DFT results

M'-type YTaO4, on the r2SCAN structure by an optimally tuned hybrid with spin-orbit coupling -> calculated electronic band gap 6.39 eV; vs measured: band gap 5.1 eV (powder, absorption edge and luminescence excitation)
NbIr in P4/mmm, No. 123 by HSE06 -> atomic volume 15.6 Å³/atom; vs measured: volume 15.67 Å³/atom (diffraction)
MnB4 in P2_1/c, No. 14 by r²SCAN+rVV10 -> atomic volume 7.2 Å³/atom; vs measured: MnB4 (C2/m): volume 7.33 Å³/atom (diffraction)
Na2CdSnS4 in C2, on the r2SCAN+rVV10 structure by evGW0 -> calculated electronic band gap 3.82 eV
perovskite NaMnF3 by optB88-vdW -> E_f -2.71 eV atom⁻¹
CeCo3B2 in P6/mmm, No. 191 by HSE06+D3 -> E_f -0.34 eV atom⁻¹
L12 PdAu3 in Pm-3m, No. 221 by optB88-vdW -> E_f -0.08 eV atom⁻¹; vs measured: PdAu3 (alloy, Fm-3m): formation enthalpy -32 kJ/mol (298 K, direct reaction calorimetry)
rutile ZnF2 by BLYP -> total (electronic + ionic) dielectric constant 8.8
YbAs in Fm-3m by vdW-DF2 -> net magnetic moment μ 0.00 μ_B/atom
cubic diamond (C) by vdW-DF3-opt2 -> atomic volume 5.7 Å³/atom; vs measured: volume 5.67 Å³/atom (323 K, diffraction)
B1 LiCl by BEEF-vdW (remark: without LO-TO splitting) -> highest optical phonon frequency at Γ 168 cm⁻¹; vs measured: LiCl (Fm-3m): highest zone-centre phonon 201 cm⁻¹ (film, far-infrared transmission)
LiInS2 in Pna2_1, No. 33, on the r2SCAN structure by QSGW with the vertex -> calculated electronic band gap 4.09 eV; vs measured: band gap 3.57 eV (orthorhombic, direct)